PBE+D2 predicts that GeSe2 in P-3m1 has a density of states within about 0.2 eV of the Fermi level of 0.286 states/eV per atom and a mean Fermi velocity of 3.322 10⁵ m/s. DFT-PBEsol predicts that epsilon-Lu2S3 (+2% uniaxial deformation along [11-20]) has a volume of 23.2 Å³/atom. HSE06@PBE gives an atomically thin sheet of BiSbS3 an electron affinity of 4.83 eV. PET-OMat-S (machine-learned potential) predicts that TiTaNb4N6 in P3m1 (remark: without LO-TO splitting) has a highest zone-center phonon of 555 cm-1. DFT-PBEsol gives Fe3CoPd4Ni4 in Pmm2 (-1.6% isotropic strain within the (001) plane) a volume of 12.0 Å³/atom. MACE-MPA-0 (machine-learned potential) gives InSb-IV in Cmcm (-0.8% uniaxial deformation along [001]) (remark: doubtful: it relaxed to a cell whose proportions differ from the given one's by over 8%) an energy relative to the unstrained cell of 0.145 meV/atom and a uniaxial stress, positive in tension of -0.205 GPa. DFT-PBE gives hexagonal ZnS (-0.8% isotropic strain within the (0001) plane) an energy relative to the unstrained cell of 1.470 meV/atom and a mean in-plane stress, positive in tension of -1.190 GPa. GFN1-xTB (tight binding) predicts that SiC in R-3m has a volume of 11.7 Å³/atom. As measured, SiC (24-layer polytype, R3m) has a volume of 10.37 Å³/atom (diffraction). DFT-PBE predicts that RuSi2 in Fm-3m has a lowest optical phonon at the zone centre (negative if imaginary) of 247.7 cm⁻¹. PBEsol+D3 predicts that In2GaSe3 in C2/m has a hole mass (harmonic mean over directions) of 0.234 m_e. PBE+D3(BJ) gives In8Te3Se3S2 in P3m1 a formation energy of -0.40 eV/atom. DFT-PBE gives RuAl2 in I4/mmm (under 5 GPa pressure) (remark: without LO-TO splitting) a highest zone-center phonon of 452 cm-1. rev-vdW-DF2 gives PbSiCSn in P3m1 a volume of 21.5 Å³/atom. DFT-PBE predicts that CuFeSe2 in P3m1 (-1.5% biaxial strain in the (0001) plane) has a volume of 21.2 Å³/atom. As measured, unstrained CuFeSe2 (P-42c) has a volume of 21.12 Å³/atom (diffraction). DFT-PBE gives Ta2WCN2 in Amm2 (-1.5% uniaxial deformation along [010]) a volume of 11.5 Å³/atom. GW (G0W0 from PBEsol) gives 1T-HfSe2 in P-3m1 a computed band gap of 0.87 eV. In experiments on it, the band gap is 1.13 eV (CdI2 type, indirect, optical absorption). PBE0@PBE predicts that InGa2N3 in Cm (-1% isotropic strain within the (100) plane) has a computed smallest direct gap of 2.264 eV. DFT-PBE predicts that ScInGa2O6 in P-3m1 has a hole mass (harmonic mean over directions) of 2.148 m_e, a shear modulus (Hill average) of 76.56 GPa, a Young's modulus (Hill average) of 200.1 GPa, an elastic constant C11 of 268.8 GPa and an elastic constant C12 of 136.1 GPa. SevenNet-l3i5+D3(BJ) (machine-learned potential) gives PbSc2ZrO6 in R32 a lowest optical phonon at the zone centre (negative if imaginary) of -229.8 cm⁻¹. DFT-r2SCAN gives β-Sb2Te3 in C2/m (remark: doubtful: it includes the strain energy of another functional's geometry) a formation energy of -0.06 eV/atom. Measurements on Sb2Te3 (R-3m) find a formation enthalpy of -13.9 kcal/mol (298 K, EMF). DFT (LDA) gives La2ScAlO6 in P4/mmm (under 4.5 GPa pressure) a lattice constant a of 3.869 Å, a lattice constant c of 7.611 Å, a density of 6.497 g/cm³, a mean distance to the nearest neighbour of 2.039 Å, a shortest distance from Al to its first shell of neighbours of 1.789 Å and a longest distance from Al to its first shell of neighbours of 1.934 Å. DFT-PBE predicts that ScGa3O6 in R3 has a volume of 10.6 Å³/atom. DFT-PBE predicts that Al4ZrC4 in P-3m1 (-1% uniaxial deformation along [1-100]) has a computed band gap of 0.00 eV. r²SCAN+rVV10 gives zinc-blende ZrC in F-43m a shear modulus (Hill average) of 39.92 GPa, a Young's modulus (Hill average) of 110.2 GPa and an energy relative to the rocksalt structure of 643.5 meV/atom. As measured, ZrC (Fm-3m) has a shear modulus of 168 GPa (average shear modulus). As measured, ZrC (cubic, Fm-3m) has a Young's modulus of 407 GPa (293 K, polycrystal average from single-crystal data).